Benchmark for C28H16S2 (P21/c)

Volume
- measured: 10.14 Å³/atom (113 K, diffraction)
- calculated, HSE06+D3(BJ): 9.906 Å³/atom
- calculated, rVV10: 9.91 Å³/atom
- calculated, r2SCAN+D3(BJ): 9.871 Å³/atom
- calculated, PET-OMAD-S+D3(BJ) (machine-learned potential): 9.47 Å³/atom